Compound; Symmetry; Case; Theory; Remark; Result; expt.
Ga5 Mn1 Zr1; P4/mmm; Pb_{Ga} (12-fold site), 1 in every 20 substituted; DFT (PBEsol); -; "cell parameter a 4.130 Å; cell parameter along the c axis 6.715 Å; mean dopant-site bond length (CN = 12) 3.014 Å; per-atom volume change ΔV/V0 2.515 %"; -
SrPdF6; R-3m; -; HSE06 hybrid DFT; -; "cell parameter a 7.301 Å; cell parameter along the c axis 6.954 Å; calculated density 4.781 g/cc; average distance from each atom to its closest neighbor 2.002 Å; shortest interatomic contact 1.898 Å"; -
Al1 F5 Mn1; Cmcm; Fe_{Mn}, 1 in every 6 substituted; r2SCAN meta-GGA; -; "cell parameter a 3.584 Å; b 9.855 Å; cell parameter along the c axis 9.485 Å; mean dopant-site bond length (CN = 6) 2.109 Å; per-atom volume change ΔV/V0 -0.567 %"; -
As3 Ga3 In1 Sb1; Pmm2; -; HSE06 hybrid DFT; -; "cell parameter a 4.164 Å; b 4.166 Å; calculated density 5.423 g/cc; average distance from each atom to its closest neighbor 2.524 Å; average bond length from Ga to its 4 closest atoms 2.534 Å"; -
RbSO4F; P-1; P substituting for O (site 4 of 4), 1 in 16; r2SCAN meta-GGA; -; "cell parameter a 5.621 Å; b 5.827 Å; cell parameter along the c axis 7.520 Å; average distance from the impurity site to its closest neighbour 1.616 Å; per-atom volume change ΔV/V0 6.172 %"; -
pyrite-type ZnO2; -; Cd_{Zn}, 1 in every 16 substituted; HSE06 hybrid DFT; -; "cell parameter a 4.913 Å; mean dopant-site bond length (CN = 6) 2.256 Å; per-atom volume change ΔV/V0 1.714 %"; -
wolframite-type InVO4; P2/c; Na_{In}, 1 in every 4 substituted; r2SCAN meta-GGA; -; "cell parameter a 4.729 Å; b 5.674 Å; cell parameter along the c axis 5.115 Å; mean dopant-site bond length (CN = 6) 2.464 Å; per-atom volume change ΔV/V0 4.040 %"; -
In2 S1 Te2; Fdd2; -; HSE06 hybrid DFT; -; "cell parameter a 11.16 Å; b 11.16 Å; cell parameter along the c axis 13.26 Å"; -
La2 O1; P4/mmm; -; r2SCAN meta-GGA; -; "cell parameter a 3.670 Å; cell parameter along the c axis 5.139 Å"; -
FeCo3B4; Pm; Ga substituting for Co (site 1 of 3), 1 in 12; r2SCAN meta-GGA; -; "cell parameter a 3.922 Å; b 3.005 Å; cell parameter along the c axis 5.303 Å; mean dopant-site bond length (CN = 7) 2.244 Å; per-atom volume change ΔV/V0 1.730 %"; -
ScFe2Al4; I4/mmm; Ge substituting for Al, 1 in 16; r2SCAN meta-GGA; -; "cell parameter a 6.433 Å; cell parameter along the c axis 5.004 Å; mean dopant-site bond length (CN = 9) 2.636 Å; per-atom volume change ΔV/V0 -0.200 %"; -
TlZnCl3; C2/m; -; DFT (PBEsol); -; "cell parameter a 12.04 Å; b 9.315 Å; cell parameter along the c axis 4.853 Å"; -
S1 Se7 Sn2 V2; Cm; P_{Se} (site 5 of 7), 14.3% P-doped; r2SCAN+D3(BJ); -; "cell parameter a 23.56 Å; b 3.599 Å; cell parameter along the c axis 6.586 Å; mean dopant-site bond length (CN = 3) 2.557 Å; per-atom volume change ΔV/V0 -5.010 %"; -
Al2 As3 Ga1; P6_3mc; -; r2SCAN meta-GGA; -; "cell parameter a 4.003 Å; cell parameter along the c axis 19.77 Å"; -
K2HN3C3O3; Cmcm; As_{C} (site 2 of 2), 1 in every 6 substituted; HSE06 hybrid DFT; -; "cell parameter a 13.65 Å; b 6.684 Å; cell parameter along the c axis 7.270 Å; mean dopant-site bond length (CN = 3) 1.761 Å; per-atom volume change ΔV/V0 7.563 %"; -
BaPbCa2Te4; P4/mmm; -; HSE06 hybrid DFT; -; "cell parameter a 4.679 Å; cell parameter along the c axis 6.616 Å; calculated density 5.360 g/cc; average distance from each atom to its closest neighbor 3.308 Å; average bond length from Ba to its 6 closest atoms 3.308 Å; average bond length from Pb to its 6 closest atoms 3.308 Å"; -
K2Li2ZrTe4; C222; V substituting for Zr, 1 in 4; r2SCAN meta-GGA; -; "cell parameter a 6.555 Å; b 14.45 Å; cell parameter along the c axis 6.541 Å; mean dopant-site bond length (CN = 4) 2.575 Å; per-atom volume change ΔV/V0 -1.405 %"; -
Au2 Mg1 Sc1; Fm-3m; -; r2SCAN meta-GGA; -; cell parameter a 6.648 Å; -
LiSrBi; P4/nmm; Zn substituting for Li, 1 in 8; r2SCAN meta-GGA; -; "cell parameter a 4.836 Å; cell parameter along the c axis 7.536 Å; mean dopant-site bond length (CN = 4) 2.956 Å; per-atom volume change ΔV/V0 -0.164 %"; -
Ga1 Mg9 Sn2; P4/mmm; Zn_{Sn}, 1 in every 8 substituted; r2SCAN meta-GGA; -; "cell parameter a 4.393 Å; cell parameter along the c axis 13.24 Å; mean dopant-site bond length (CN = 12) 3.083 Å; per-atom volume change ΔV/V0 -0.709 %"; -
LaAuZn2In; I-4m2; -; r2SCAN meta-GGA; -; "cell parameter a 4.399 Å; cell parameter along the c axis 11.07 Å; calculated density 9.017 g/cc; average distance from each atom to its closest neighbor 2.720 Å; shortest interatomic contact 2.441 Å"; -
In3 S4; I4_1/amd; Ti_{In} (4-fold site), 1 in every 12 substituted; r2SCAN meta-GGA; -; "cell parameter a 7.768 Å; cell parameter along the c axis 10.96 Å; mean dopant-site bond length (CN = 4) 2.440 Å; per-atom volume change ΔV/V0 -1.897 %"; -
Sn4 Zr5; P6_3/mcm; -; r2SCAN meta-GGA; -; "cell parameter a 8.814 Å; cell parameter along the c axis 5.972 Å"; a = 8.765 Å (hexagonal Ti5Ga4-like filled Mn5Si3 type (Ti5Si4 type in paper), powder XRD)
Cu2 La2 O5; Pbam; Au_{Cu}, 1 in every 8 substituted; r2SCAN meta-GGA; -; "cell parameter a 5.476 Å; b 10.55 Å; cell parameter along the c axis 3.925 Å; mean dopant-site bond length (CN = 4) 2.041 Å; per-atom volume change ΔV/V0 1.984 %"; -
Sb2 Se3; P2_1/m; P_{Se} (site 3 of 3), 1 in every 24 substituted; r2SCAN meta-GGA; doubtful: the cells may differ in a second way, such as a distortion that only some of them made, so their differences needn't come from the stated change; "cell parameter a 6.616 Å; b 4.032 Å; cell parameter along the c axis 11.39 Å; mean dopant-site bond length (CN = 5) 2.873 Å; per-atom volume change ΔV/V0 1.007 %"; -
Sc1 Y2 Zn1; P4mm; Lu_{Y} (next to 1 Sc, 8 Y and 4 Zn), 1 in every 16 substituted; r2SCAN meta-GGA; -; "cell parameter a 3.462 Å; cell parameter along the c axis 8.633 Å; mean dopant-site bond length (CN = 13) 3.399 Å; per-atom volume change ΔV/V0 -0.478 %"; -
Au2 In1; I4mm; -; r2SCAN meta-GGA; -; "cell parameter a 11.17 Å; cell parameter along the c axis 8.418 Å"; -
Cu2 S4 Sn1 Zn1; I-42m; Zr_{Zn}, 1 in every 4 substituted; r2SCAN meta-GGA; -; "cell parameter a 5.501 Å; cell parameter along the c axis 10.81 Å; mean dopant-site bond length (CN = 4) 2.429 Å; per-atom volume change ΔV/V0 3.270 %"; -
Ba2 Cu1 Ir1; R3m; -; r2SCAN meta-GGA; -; "cell parameter a 4.389 Å; cell parameter along the c axis 25.45 Å"; -
rutile HfO2; P42/mnm; -; r2SCAN meta-GGA; -; "cell parameter a 4.817 Å; cell parameter along the c axis 3.206 Å"; -
Nb1 Se2 Te2 Zr1; P2/m; Sb_{Te}, 1 in every 8 substituted; r2SCAN+D3(BJ); -; "cell parameter a 6.450 Å; b 3.688 Å; cell parameter along the c axis 6.564 Å; mean dopant-site bond length (CN = 3) 2.855 Å; per-atom volume change ΔV/V0 -0.744 %"; -
FeB-type TiB; -; Se_{B}, 1 in every 16 substituted; r2SCAN meta-GGA; -; "cell parameter a 6.159 Å; b 3.079 Å; cell parameter along the c axis 4.590 Å; mean dopant-site bond length (CN = 2) 2.159 Å; per-atom volume change ΔV/V0 2.694 %"; -